Q: What does PW91 give for Sr2TiNbSe6 (space group P4/mmm)?
A: The ΔEf is -1.19 eV atom⁻¹.

Task: estimate the DFT-LDA result for ScAlSi2O7 (space group C2) (remark: doubtful: it includes the strain energy of another functional's geometry).
Answer: ΔEf -3.40 eV atom⁻¹

Q: What does PET-OMAD-S (machine-learned potential) give for RbAu3Se2 (space group P-3m1)?
A: The ΔEf is -0.36 eV atom⁻¹.

Task: estimate the PET-OMat-S (machine-learned potential) result for Ge4S2SeTe (space group Cm) (remark: doubtful: it includes the strain energy of another functional's geometry).
Answer: ΔEf -0.18 eV atom⁻¹

Task: estimate the DFT (PBE) result for ordered CGe0.5Si2.5 (space group Cmm2).
Answer: ΔEf 0.31 eV atom⁻¹

Q: What does PET-OMAD-S (machine-learned potential) give for TlBiS2 (space group P-6m2)?
A: The ΔEf is -0.12 eV atom⁻¹.

Q: What does DFT (PBEsol) give for ScGe2GaS5 (space group P3m1) (remark: doubtful: it includes the strain energy of another functional's geometry)?
A: The ΔEf is -0.88 eV atom⁻¹.

Q: What does PET-OMAD-S (machine-learned potential) give for Sc4YN5 (space group I4/mmm)?
A: The ΔEf is -2.01 eV atom⁻¹.

Task: estimate the DFT (PBEsol) result for Pb3ZrTi2O9 (space group Pm).
Answer: ΔEf -2.46 eV atom⁻¹

Q: What does DFT (PBEsol) give for Hf2Ag (space group Cmcm) (remark: doubtful: it includes the strain energy of another functional's geometry)?
A: The ΔEf is 0.06 eV atom⁻¹.

Task: estimate the DFT (r2SCAN) result for Mg7SeSTe5 (space group Cm).
Answer: ΔEf -1.18 eV atom⁻¹

Task: estimate the DFT (PBE) result for ZnSiN2 (space group P3m1).
Answer: ΔEf -0.45 eV atom⁻¹

Task: estimate the DFT (r2SCAN) result for AuCrSe2 (space group P-3m1) (remark: doubtful: it includes the strain energy of another functional's geometry).
Answer: ΔEf -0.32 eV atom⁻¹

Q: What does WC give for Ba2CaHf3O9 (space group Amm2) (remark: doubtful: it includes the strain energy of another functional's geometry)?
A: The ΔEf is -3.39 eV atom⁻¹.

Task: estimate the SevenNet-0 (machine-learned potential) result for BaCaTi2O6 (space group I-42m).
Answer: ΔEf -3.11 eV atom⁻¹

Q: What does WC give for GaBAs2 (space group R3m) (remark: doubtful: it includes the strain energy of another functional's geometry)?
A: The ΔEf is 0.05 eV atom⁻¹.

Q: What does TPSS give for MnPd2Sb (space group Pm-3m) (remark: doubtful: it includes the strain energy of another functional's geometry)?
A: The ΔEf is -0.29 eV atom⁻¹.

Q: What does DFT (PBEsol) give for CaTiO3 (space group P4mm)?
A: The ΔEf is -3.20 eV atom⁻¹.
When CaTiO3 (Pnma) is measured, the formation enthalpy is -1661 kJ/mol, or -3.442 eV/atom (298 K, Kubaschewski's thermochemical tables).

Task: estimate the DFT (PBEsol) result for Y2PdInPb4 (space group P4/mmm).
Answer: ΔEf -0.44 eV atom⁻¹

Task: estimate the DFT (PBE) result for TiHfCN (space group P4/mmm).
Answer: ΔEf -1.36 eV atom⁻¹

Task: estimate the MACE-MPA-0 (machine-learned potential) result for Mg6S2Se3Te (space group P3m1).
Answer: ΔEf -1.23 eV atom⁻¹

Task: estimate the PBE+U result for FeB2O4F (space group P1).
Answer: ΔEf -2.45 eV atom⁻¹

Task: estimate the DFT (PBE) result for CoPt3Si4 (space group Pm).
Answer: ΔEf -0.62 eV atom⁻¹

Q: What does DFT (PBEsol) give for ordered CdS0.5Se0.25Te0.25 (space group P3m1)?
A: The ΔEf is -0.53 eV atom⁻¹.